compound  symmetry  functional  atomic volume [A^3/atom]  experiment
hexagonal CrB3O6  P63/mmc  r2SCAN+U  12.2  -
orthorhombic potassium zinc hafnium fluoride (KZnHfF7)  Cmcm  PBE  14.7  -
cubic SiF4  I-43m  r2SCAN+D4  14.7  volume = 15.83 Å³/atom (diffraction)
monoclinic thallium aluminum iodide (TlAlI4)  P21/c  HSEsol  41.9  -
tetragonal cesium lithium cadmium telluride (CsLiCdTe2)  P42/mmc  r2SCAN  34.6  -
orthorhombic ordered LaI2.25Br0.75  Pmm2  r2SCAN+rVV10  37.6  -
Li4Ni2Ga2Ge  P3m1  r2SCAN  12.6  -
monoclinic AlLi3SiO5  Cm  r2SCAN  7.6  AlLi3SiO5 (Pna21): volume = 9.91 Å³/atom (296 K, diffraction)